Within PBE+D3(BJ), Zn2Sn3O8 [C2/m] (at 3 GPa) is found to have a cell volume per atom of 12.5 Å3/atom.
Within MACE-MPA-0+D3(BJ) (machine-learned potential), Lu2In2AlGaN6 [Pm] (remark: without LO-TO splitting) is found to have a highest optical phonon frequency at Γ of 645 1/cm.
Ti3C2Ge MAX phase (-1.2% biaxial strain in the (0001) plane) was studied in PBE, where its lattice strain Δd/d0 of the (0001) planes equals 0.659 %.
BVGe2 [R3m] was studied in PBEsol (remark: not the ground state; doubtful: it includes the strain energy of another functional's geometry), where its enthalpy of formation equals 0.69 eV/atom.
Within PBEsol, CdBi2O6 [P4_2/mnm] (on the lattice of ZnBi2O6) (remark: doubtful) is found to have a density of states within about 0.4 eV of the Fermi energy of 0.125 states/eV per atom.
TaRu3 [Pm-3m] (+1% uniaxial strain along [110]) was studied in LDA (remark: doubtful: the k-mesh, or the interpolation on it, may be too coarse), where its elastic strain energy equals 1.518 meV per atom and its uniaxial stress σ (positive in tension) equals 3.878 GPa.
Within B3LYP, HfTiSi2C4 [P3m1] is found to have a calculated band-gap energy of 2.31 eV.
Experiment gives unstrained ZrGeO4 (I41/a) a volume of 10.41 Å³/atom (diffraction). Within PET-OMAD-S (machine-learned potential), ZrGeO4 [Cmmm] (+2% uniaxial strain along [100]) is found to have a cell volume per atom of 11.2 Å3/atom.
SnWO5 [Pm] (-1.5% biaxial strain in the (001) plane) was studied in PBEsol, where its mean in-plane stress σ∥ (positive = tensile) equals -4.617 GPa.
Within r2SCAN, Hf3NbO8 [I-42m] (remark: doubtful) is found to have a density of states within about 0.4 eV of the Fermi energy of 0.331 states/eV per atom.
Within vdW-DF-cx, AuCu3Sn4 [P2/m] (remark: doubtful: the k-mesh, or the interpolation on it, may be too coarse) is found to have a density of states within about 0.2 eV of the Fermi energy of 0.332 states/eV per atom.
Within PBE, Zn3S2Se [P3m1] (+2.4% biaxial strain in the (11-20) plane, other dimensions held) (remark: without LO-TO splitting) is found to have a highest optical phonon frequency at Γ of 296 1/cm.
Rh3Pb2S2 [R-3m] (-1% biaxial strain in the (0001) plane) was studied in LDA, where its density of states within about 0.2 eV of the Fermi energy equals 0.484 states/eV per atom, its elastic strain energy equals 2.274 meV per atom and its mean in-plane stress σ∥ (positive = tensile) equals -2.368 GPa.
Experimentally, GeS0.25Se0.75 (alloy, Pnma) has a band gap of 1.27 eV (nanostructure, diffuse reflectance). ordered GeS0.25Se0.75 [Pm] was studied in LDA (VWN), where its calculated band-gap energy equals 0.70 eV.
Within PBEsol, CsLaSn2O6 [I-42m] is found to have a cell volume per atom of 13.9 Å3/atom.
ordered Si0.5Ge2.5N4 [I-4] (-1% biaxial strain in the (001) plane) was studied in HSE06@PBE, where its calculated smallest direct gap equals 3.608 eV.
Within LDA+SOC, Sn5Ge [Cm] is found to have a density of states within about 0.4 eV of the Fermi energy of 0.111 states/eV per atom.
Within PET-OMat-S (machine-learned potential), sudburyite (PdSb) [P63/mmc] is found to have an enthalpy of formation of -0.42 eV/atom.
When TiC (Fm-3m) is measured, the bulk modulus is 241 GPa (single crystal, 298 K). Within PET-OMat-S (machine-learned potential), zincblende TiC [F-43m] is found to have a K0 of 159 GPa.
Hf2PtZn [P4mm] was studied in revPBE, where its density of states within about 0.2 eV of the Fermi energy equals 0.588 states/eV per atom and its avg. Fermi velocity vF equals 3.988 10⁵ m/s.
Within PBE+D4, Ga2AlNAs2 [I-4m2] (remark: doubtful) is found to have a Voigt–Reuss–Hill shear modulus of 46.14 GPa, a Young's modulus E in the Hill approximation of 118.2 GPa, a C11 of 161.3 GPa, a C12 of 42.28 GPa, a C13 of 65.96 GPa and a C33 of 138.8 GPa.
HfSi [Cmmm] was studied in PBEsol (remark: doubtful), where its cell length b equals 4.595 Å.
HfCo2Cu [P3m1] was studied in PW91, where its density of states within about 0.2 eV of the Fermi energy equals 0.866 states/eV per atom, its avg. Fermi velocity vF equals 2.826 10⁵ m/s, its spin polarisation in the vicinity of the Fermi level equals -44.73 % and its largest atomic spin magnetic moment equals 1.711 μB.
ZrOS [P3m1] was studied in rev-vdW-DF2, where its me* equals 1.26 m_e.
Within PBE+U, KLi2FeO3 [Cmcm] is found to have an a of 8.772 Å, a cell length b of 6.542 Å and a lattice parameter c of 6.109 Å.
KCoO2 [I-42d] was studied in PBE, where its largest atomic spin magnetic moment equals 2.178 μB.
Within PBE, In2ScTiO6 [I4/m] is found to have a cell volume per atom of 12.2 Å3/atom.
Within PW91, Ge9Si [R3m] (-1% uniaxial strain along [11-20]) is found to have a calculated band-gap energy of 0.26 eV.
Mg4TiSiO8 [F-43m] was studied in SCAN, where its enthalpy of formation equals -3.18 eV/atom.
KScHf2O6 [Amm2] (at 15 GPa) was studied in r2SCAN, where its distance from oxygen to the furthest atom in its first coordination sphere equals 2.196 Å and its relative volume change equals -7.969 %.
PbHfO3 [Amm2] (+2.4% biaxial strain in the (100) plane) was studied in PBEsol, where its mh* (harmonic average over directions) equals 0.583 m_e, its elastic strain energy equals 12.78 meV per atom and its mean in-plane stress σ∥ (positive = tensile) equals 5.761 GPa.
A 2D form of TaMoSe4 (+1% uniaxial strain in its plane, at right angles to a shortest lattice vector) was studied in r2SCAN, where its a equals 3.398 Å, its cell length b equals 5.970 Å, its mean nearest-neighbour (NN) spacing equals 2.561 Å, its thickness d from the bottommost to the topmost atom equals 3.319 Å, its distance from selenium to the closest atom in its first coordination shell equals 2.554 Å and its distance from selenium to the furthest atom in its first coordination sphere equals 2.601 Å.